{"formula": "C6H4ClNO3", "sg": "P21/c", "xc": "r²SCAN+rVV10", "volume [Å³ per atom]": 10, "expt.": "volume 11.22 Å³/atom (293 K, diffraction)"}
{"formula": "Cs4OsO4", "sg": "I4/m", "xc": "r²SCAN", "volume [Å³ per atom]": 25}
{"formula": "Ba2Cu2F7", "sg": "P-1", "xc": "r²SCAN+U", "volume [Å³ per atom]": 17}
{"formula": "TaIrPd2", "sg": "Amm2", "xc": "r²SCAN", "volume [Å³ per atom]": 15}
{"formula": "Ba4YRu3O12", "sg": "Cm", "xc": "r²SCAN", "volume [Å³ per atom]": 15}
{"formula": "La3CuAl3", "sg": "C2/m", "xc": "r²SCAN", "volume [Å³ per atom]": 25}
{"formula": "Bi2CdO4", "sg": "I41/amd", "xc": "r²SCAN", "volume [Å³ per atom]": 18, "expt.": "volume 17.49 Å³/atom (293 K, diffraction)"}
{"formula": "low gallium albite (NaGaSi3O8)", "xc": "r²SCAN", "volume [Å³ per atom]": 13}
{"formula": "Zr2Se3", "sg": "P21/m", "xc": "r²SCAN", "volume [Å³ per atom]": 24}
{"formula": "Rh2MnGe", "sg": "P4/mmm", "xc": "r²SCAN", "volume [Å³ per atom]": 14}
{"formula": "VTe2", "sg": "P-6m2", "xc": "r²SCAN+rVV10", "volume [Å³ per atom]": 26, "expt.": "VTe2 (C2/m): volume 24.47 Å³/atom (diffraction)"}
{"formula": "Ba4As2ICl", "sg": "P2/m", "xc": "r²SCAN+rVV10", "volume [Å³ per atom]": 39}